{"formula": "L12 Mn3Ge", "sg": "Pm-3m", "case": "-1.2% uniaxial strain along [001]", "xc": "WC", "net magnetic moment μ [μB per atom]": 1.7, "measured": "unstrained Mn3Ge (D0_22, I4/mmm): saturation moment per atom 0.23 μB (298 K, composition Mn3.4Ge)"}
{"formula": "TiNb2Mn3", "sg": "P4/mmm", "case": "+1% uniaxial strain along [100]", "xc": "rVV10+SOC", "net magnetic moment μ [μB per atom]": 0.0}
{"formula": "RuNiAg2", "sg": "Fm-3m", "xc": "DFT (PBEsol)", "net magnetic moment μ [μB per atom]": 0.6}
{"formula": "Eu3InO", "sg": "Pm-3m", "xc": "DFT (r2SCAN)", "net magnetic moment μ [μB per atom]": 4.3}
{"formula": "CoW", "sg": "Pm-3m", "xc": "WC", "remark": "not the ground state", "net magnetic moment μ [μB per atom]": 0.8}
{"formula": "K2FeGeTe4", "sg": "I-42m", "case": "uniaxial strain ε = -1% along [001]", "xc": "WC", "net magnetic moment μ [μB per atom]": 0.5}
{"formula": "MoCdInF6", "sg": "P312", "xc": "PBEsol+SOC", "net magnetic moment μ [μB per atom]": 0.3}
{"formula": "TiAuZn", "sg": "P4mm", "xc": "SOGGA", "net magnetic moment μ [μB per atom]": 0.1}
{"formula": "cubic BaFeO3", "case": "+2.4% (111) biaxial strain, out-of-plane dimension fixed", "xc": "hybrid DFT (HSE06)", "net magnetic moment μ [μB per atom]": 0.8, "measured": "unstrained BaFeO3 (cubic perovskite, Pm-3m): saturation moment per atom 0.7 μB (powder, in a saturating field, magnetisation)"}
{"formula": "Sc3FeO", "sg": "Pm-3m", "case": "under biaxial strain of -1% in the (111) plane", "xc": "AM05", "net magnetic moment μ [μB per atom]": 0.2}
{"formula": "Zr2CrN", "sg": "R-3m", "xc": "DFT-LDA", "remark": "doubtful: it relaxed to a cell whose proportions differ from the given one's by over 8%", "net magnetic moment μ [μB per atom]": 0.2}
{"formula": "WPt2Ni", "sg": "P4/mmm", "xc": "DFT (r2SCAN)", "net magnetic moment μ [μB per atom]": 0.5}
{"formula": "Mn3Si", "sg": "Fm-3m", "case": "-3.6% uniaxial strain along [001], other dimensions held", "xc": "hybrid DFT (HSE06)", "net magnetic moment μ [μB per atom]": 0.8}
{"formula": "Pb2Fe2OS2F2", "sg": "I4/mmm", "case": "P = 2 GPa", "xc": "DFT-LDA", "net magnetic moment μ [μB per atom]": 0.9}
{"formula": "Co2FeSi", "sg": "Fm-3m", "xc": "LAK", "net magnetic moment μ [μB per atom]": 1.5, "measured": "saturation moment per atom 1.492 μB (L2_1 Heusler, 5 K, SQUID magnetometry)"}
{"formula": "CaEr2S3", "sg": "P-3m1", "xc": "DFT-LDA", "net magnetic moment μ [μB per atom]": 0.9}
{"formula": "ordered VSe1.5Te0.5", "sg": "P-6m2", "xc": "PBEsol+SOC", "net magnetic moment μ [μB per atom]": 0.3}
{"formula": "orthorhombic CuGeO3", "case": "uniaxial strain ε = -1.5% along [010]", "xc": "HSE06+D3(BJ)", "remark": "not the ground state", "net magnetic moment μ [μB per atom]": 0.2}
{"formula": "YMn2Ga2C", "sg": "P4/mmm", "xc": "PBEsol+SOC", "net magnetic moment μ [μB per atom]": 0.3}
{"formula": "VInSbF6", "sg": "P3", "case": "+2% biaxial strain in the (0001) plane", "xc": "SCAN+rVV10", "net magnetic moment μ [μB per atom]": 0.3}
{"formula": "MnPt", "sg": "Pmma", "xc": "PBEsol+SOC", "net magnetic moment μ [μB per atom]": 0.0}
{"formula": "1T-VSe2", "sg": "P-3m1", "case": "shear strain of +3% between the [1-100] and [11-20] directions", "xc": "HISS", "remark": "doubtful: the cells may be in different spin or electronic states, so their differences needn't come from the stated change", "net magnetic moment μ [μB per atom]": 0.4}
{"formula": "Ti3PtCo2", "sg": "P4/mmm", "xc": "DFT-LDA", "net magnetic moment μ [μB per atom]": 0.0}
{"formula": "gamma′-Ni3Al", "sg": "Pm-3m", "case": "+1.2% biaxial strain in the (110) plane", "xc": "WC", "remark": "doubtful: the smearing may have much effect on the result", "net magnetic moment μ [μB per atom]": 0.2, "measured": "unstrained Ni3Al (Pm-3m): saturation moment per atom 0.0563 μB (magnetization measurement)"}
{"formula": "MnGe2SeTe2", "sg": "P3m1", "xc": "r²SCAN+rVV10", "remark": "not the ground state", "net magnetic moment μ [μB per atom]": 0.8}
{"formula": "RbFeSe2", "sg": "C2/c", "case": "under biaxial strain of -0.8% in the (010) plane", "xc": "DFT-LDA", "net magnetic moment μ [μB per atom]": 0.0}
{"formula": "Ba2ErBiO6", "sg": "Fm-3m", "xc": "WC", "net magnetic moment μ [μB per atom]": 0.3}
{"formula": "CaMgVI6", "sg": "P312", "xc": "r²SCAN+rVV10", "net magnetic moment μ [μB per atom]": 0.3}
{"formula": "Nb2Mn3Sn", "sg": "R-3m", "case": "same cell size and shape as Nb2Mn3Ge", "xc": "DFT (PBEsol)", "net magnetic moment μ [μB per atom]": 0.5}
{"formula": "RuCuBi2O6", "sg": "R3", "case": "P = 2 GPa", "xc": "DFT (PBEsol)", "remark": "not the ground state; doubtful", "net magnetic moment μ [μB per atom]": 0.2}
{"formula": "MoMnIrGe", "sg": "Imm2", "xc": "DFT (PBEsol)", "remark": "doubtful", "net magnetic moment μ [μB per atom]": 0.5}
{"formula": "Sr2CrNbO6", "sg": "C2/m", "case": "+3% uniaxial strain along [010]", "xc": "hybrid DFT (HSE06)", "remark": "not the ground state", "net magnetic moment μ [μB per atom]": 0.3}